DFT results

With r2SCAN, we obtain for Ga6InAs5Sb2 (#44) (1.5 GPa) a lattice parameter a of 4.112 Å, a lattice parameter b of 4.120 Å, a c of 40.74 Å, a D_calc of 5.540 g/cm^3, an average distance from each atom to its closest neighbor of 2.501 Å and a shortest Ga–X distance (X in the first shell) of 2.461 Å.

Calculations on Sn3SiGe4 (Amm2) with r2SCAN yield a lattice parameter a of 4.231 Å, a lattice parameter b of 8.464 Å, a c of 12.03 Å, a D_calc of 5.202 g/cm^3 and an average distance from each atom to its closest neighbor of 2.535 Å.

With r2SCAN, we obtain for Sn2GeSiO8 (#12) a lattice parameter a of 9.046 Å, a lattice parameter b of 5.990 Å, a c of 4.541 Å, a D_calc of 6.293 g/cm^3, an average distance from each atom to its closest neighbor of 1.856 Å and an interaxial angle β in the conventional cell of 91.18 deg.

With r2SCAN, we obtain for NiRu5 (#187) a lattice parameter a of 2.689 Å, a c of 12.55 Å, a D_calc of 11.92 g/cm^3, an average distance from each atom to its closest neighbor of 2.589 Å, a shortest Ru–X distance (X in the first shell) of 2.559 Å and a longest Ru bond length in the first coordination shell of 2.689 Å.

With r2SCAN, we obtain for CuLaSi (#194) (under uniaxial strain of -4.5% in the [11-20] direction) a lattice parameter a of 4.185 Å, a c of 8.614 Å, a D_calc of 6.014 g/cm^3, an average distance from each atom to its closest neighbor of 2.641 Å, a shortest La–X distance (X in the first shell) of 3.178 Å and a longest La bond length in the first coordination shell of 3.286 Å. In experiments on unstrained CuLaSi (P63/mmc), a = 4.265, c = 8.154 Å (diffraction).

With HSE06, we obtain for CuSrO6I (#149) (under uniaxial strain of -0.75% in the [1-100] direction) a lattice parameter a of 5.079 Å, a c of 5.421 Å, a D_calc of 5.103 g/cm^3, an average distance from each atom to its closest neighbor of 1.954 Å, a shortest Sr–X distance (X in the first shell) of 2.526 Å and a longest Sr bond length in the first coordination shell of 2.528 Å.

With PBEsol, we obtain for SnIn2Br2I2 (#12) a lattice parameter a of 15.48 Å, a lattice parameter b of 4.330 Å, a c of 8.111 Å, a D_calc of 5.047 g/cm^3, an average distance from each atom to its closest neighbor of 3.099 Å and an interaxial angle β in the conventional cell of 112.7 deg.

With PBEsol, we obtain for SnGa2AuSr (#44) a lattice parameter a of 4.323 Å, a lattice parameter b of 4.645 Å, a c of 11.29 Å, a D_calc of 7.954 g/cm^3 and an average distance from each atom to its closest neighbor of 2.761 Å.

With r2SCAN+D3(BJ), we obtain for MoV2Te6 (#12) (under uniaxial strain of -1.5% in the [010] direction) a lattice parameter a of 17.22 Å, a lattice parameter b of 3.497 Å, a c of 8.022 Å, a D_calc of 7.159 g/cm^3, an average distance from each atom to its closest neighbor of 2.619 Å and a shortest Te–X distance (X in the first shell) of 2.543 Å.

Calculations on ZnGeO3 (Amm2) (+1.6% uniaxial strain along [010]) with r2SCAN yield a lattice parameter a of 2.999 Å, a lattice parameter b of 5.656 Å, a c of 8.401 Å, a D_calc of 4.335 g/cm^3, an average distance from each atom to its closest neighbor of 1.802 Å and a shortest Ge–X distance (X in the first shell) of 1.728 Å.

With r2SCAN, we obtain for AgRbCsSb (#40) a lattice parameter a of 6.719 Å, a lattice parameter b of 8.488 Å, a c of 11.35 Å, a D_calc of 4.597 g/cm^3, an average distance from each atom to its closest neighbor of 3.256 Å and a shortest Ag–X distance (X in the first shell) of 2.698 Å.

With r2SCAN, we obtain for RhAg2CsCl6 (#148) a lattice parameter a of 6.704 Å, a c of 23.59 Å, a D_calc of 3.605 g/cm^3 and an average distance from each atom to its closest neighbor of 2.540 Å.

Calculations on CuNbO3 (C2/m) (+1.5% biaxial strain in the (100) plane) with r2SCAN yield a lattice parameter a of 9.487 Å, a lattice parameter b of 8.678 Å, a c of 6.846 Å, a D_calc of 4.820 g/cm^3, an average distance from each atom to its closest neighbor of 1.840 Å and a shortest O–X distance (X in the first shell) of 1.789 Å. Measurements on CuNbO3 (C2/m) find a = 9.499, b = 8.439, c = 6.768 Å (powder X-ray diffraction, on the paper's own axes).

With r2SCAN, we obtain for GaLa2Si3 (#5) a lattice parameter a of 6.169 Å, a lattice parameter b of 13.98 Å, a c of 4.332 Å, a D_calc of 5.389 g/cm^3, an average distance from each atom to its closest neighbor of 2.617 Å and a mean Si–neighbor distance (3 nearest neighbors) of 2.421 Å.

Calculations on HfK2F4BrCl (#8) (6 GPa) with r2SCAN yield a lattice parameter a of 11.54 Å, a lattice parameter b of 5.952 Å, a c of 4.623 Å, a D_calc of 4.693 g/cm^3, an average distance from each atom to its closest neighbor of 2.247 Å and a shortest K–X distance (X in the first shell) of 2.615 Å.

Calculations on MoTaS3Te (#156) (ε_biax = +2% in the (0001) plane) with r2SCAN+D3(BJ) yield a lattice parameter a of 3.386 Å, a c of 12.70 Å, a D_calc of 6.594 g/cm^3, an average distance from each atom to its closest neighbor of 2.506 Å, a shortest S–X distance (X in the first shell) of 2.440 Å and a longest S bond length in the first coordination shell of 2.458 Å.

With r2SCAN, we obtain for Pt2PdSrO6 (#65) a lattice parameter a of 7.347 Å, a lattice parameter b of 10.41 Å, a c of 3.219 Å, a D_calc of 9.176 g/cm^3, an average distance from each atom to its closest neighbor of 2.056 Å and a shortest Pd–X distance (X in the first shell) of 2.026 Å.

Calculations on Ga2Ti4VTa (#139) (ε_biax = +2% in the (001) plane) with r2SCAN yield a lattice parameter a of 6.100 Å, a c of 6.971 Å, a D_calc of 7.206 g/cm^3, an average distance from each atom to its closest neighbor of 2.773 Å, a shortest Ga–X distance (X in the first shell) of 2.773 Å and a longest Ga bond length in the first coordination shell of 3.050 Å.

With r2SCAN, we obtain for CuBa2O3 (#71) (ε_biax = -0.75% in the (001) plane) a lattice parameter a of 3.773 Å, a lattice parameter b of 4.086 Å, a c of 13.12 Å, a D_calc of 6.339 g/cm^3, an average distance from each atom to its closest neighbor of 2.195 Å and a shortest O–X distance (X in the first shell) of 1.920 Å.

With r2SCAN, we obtain for Al2Ga2P3Sb (#160) a lattice parameter a of 3.983 Å, a c of 39.18 Å, a D_calc of 3.776 g/cm^3 and an average distance from each atom to its closest neighbor of 2.396 Å.

With r2SCAN, we obtain for LaBN2 (#166) (ε_biax = -0.75% in the (10-10) plane) a lattice parameter a of 3.943 Å, a c of 14.92 Å, a D_calc of 4.440 g/cm^3, an average distance from each atom to its closest neighbor of 1.637 Å, a shortest B–X distance (X in the first shell) of 1.336 Å and a longest B bond length in the first coordination shell of 1.336 Å.

With HSE06+D3, we obtain for Se2S (#5) (ε_biax = +1% in the (010) plane) a lattice parameter a of 7.886 Å, a lattice parameter b of 4.712 Å, a c of 4.760 Å, a D_calc of 3.568 g/cm^3, an average distance from each atom to its closest neighbor of 2.204 Å and a shortest Se–X distance (X in the first shell) of 2.204 Å.

With r2SCAN, we obtain for Al3B2P3As2 (R3m) a lattice parameter a of 3.671 Å, a c of 45.81 Å, a D_calc of 3.218 g/cm^3 and an average distance from each atom to its closest neighbor of 2.183 Å.

With HSE06+D3, we obtain for CSe2 (#64) (1.5 GPa) (remark: doubtful: two programs disagree under rVV10) a lattice parameter a of 6.358 Å, a lattice parameter b of 5.584 Å and a c of 9.007 Å.